DFT results

monoclinic Ce1 Na2 Np2 S6 (space group C2/m)
functional: r2SCAN+rVV10
volume per atom: 25.4 Å³/atom

monoclinic In1 O6 V1 Zn2 (space group C2/c)
functional: r2SCAN meta-GGA
volume per atom: 12.3 Å³/atom

TmTe3 (space group Cmcm)
functional: r2SCAN+rVV10
volume per atom: 29.3 Å³/atom
measured: volume = 28.79 Å³/atom (300 K, diffraction)

Sr2Ga2SiO7 (space group P21)
functional: r2SCAN meta-GGA
volume per atom: 14.1 Å³/atom

BaBiNpO2 (space group P1)
functional: r2SCAN+rVV10
volume per atom: 25.6 Å³/atom

orthorhombic Cs2 Na1 Sb2 Sn1 (space group Ibam)
functional: r2SCAN+rVV10
volume per atom: 39.5 Å³/atom

RbBaPuCl6 (space group P-31c)
functional: r2SCAN+rVV10
volume per atom: 35.6 Å³/atom

tetragonal F1 Fr1 I2 (space group P4/mmm)
functional: r2SCAN+rVV10
volume per atom: 38.6 Å³/atom

cubic H1 Rh6 Ti2 (space group Fm-3m)
functional: r2SCAN meta-GGA
volume per atom: 12.6 Å³/atom

trigonal Ac2 F2 S1 Se1 (space group P-3m1)
functional: r2SCAN meta-GGA
volume per atom: 22.4 Å³/atom

SrCaY2In4 (space group R-3m)
functional: r2SCAN meta-GGA
volume per atom: 28.4 Å³/atom

Cu3Au-type NaPb3
functional: r2SCAN meta-GGA
volume per atom: 29.3 Å³/atom
measured: volume = 29.13 Å³/atom (diffraction)

Sc2AsS (space group P63/mmc)
functional: r2SCAN meta-GGA
volume per atom: 19.4 Å³/atom

Cs2BeI5 (space group Cm)
functional: r2SCAN+rVV10
volume per atom: 45.9 Å³/atom

orthorhombic Ag1 Br5 Cs2 Sn1 (space group Cmc21)
functional: r2SCAN+rVV10
volume per atom: 36.3 Å³/atom

orthorhombic Ca2 Cl5 In1 (space group Cmcm)
functional: r2SCAN+rVV10
volume per atom: 28.5 Å³/atom